Computed values

| Crystal | Symmetry | lab value | Functional | Electronic band gap at the r2SCAN+SOC level [eV] |
|---|---|---|---|---|
| C5H9N2NaO6 | P-1 | - | r2SCAN + SOC | 2.23 |
| Ag3RbSeS | C2/m | - | r2SCAN + SOC | 0.42 |
| C6H6N2O4S | P21 | - | r2SCAN + SOC | 3.23 |
| CsZn2InCl8 | R-3 | - | r2SCAN + SOC | 3.09 |
| HfS | I41md | - | r2SCAN + SOC | 0.00 |
| RbNaTeO4 | P63 | - | r2SCAN + SOC | 3.45 |
| alpha-caesium pentaborate | - | - | r2SCAN + SOC | 6.69 |
| ZrHg2S2 | P-3m1 | - | r2SCAN + SOC | 0.25 |
| CaNa2AsF | P4/mmm | - | r2SCAN + SOC | 1.67 |
| cryolite-type potassium hexafluoroyttrate | P21/c | - | r2SCAN + SOC | 7.41 |
| C3H8N10O4 | P-1 | - | r2SCAN + SOC | 1.94 |
| CuAuBr4 | C2/c | - | r2SCAN + SOC | 0.11 |
| Pb3CaBr8 | R-3m | - | r2SCAN + SOC | 2.45 |
| AgBr3 | R-3m | - | r2SCAN + SOC | 0.24 |
| Ga27As26N | P1 | - | r2SCAN + SOC | 0.57 |
| ZnHgMgF6 | P-31c | - | r2SCAN + SOC | 2.85 |
| Sn3GeS4 | Pm | Ge0.25Sn0.75S (Pnma): band gap = 1.27 eV (nanostructure, diffuse reflectance) | r2SCAN + SOC | 0.91 |
| HgSbI | C2/m | - | r2SCAN + SOC | 0.94 |
| Ga2CoIO8 | Cmmm | - | r2SCAN + SOC | 0.74 |
| NaAlBr4 (sodium aluminum bromide) | Pnma | - | r2SCAN + SOC | 4.93 |
| Na2LiP3O9·4H2O | P-1 | - | r2SCAN + SOC | 5.94 |
| Ca4ZrTi3Si4O20 | P-1 | - | r2SCAN + SOC | 3.59 |
| Ac2LaCs3S6 | C2/m | - | r2SCAN + SOC | 2.90 |
| InCd2NaTe4 | I-42m | - | r2SCAN + SOC | 1.19 |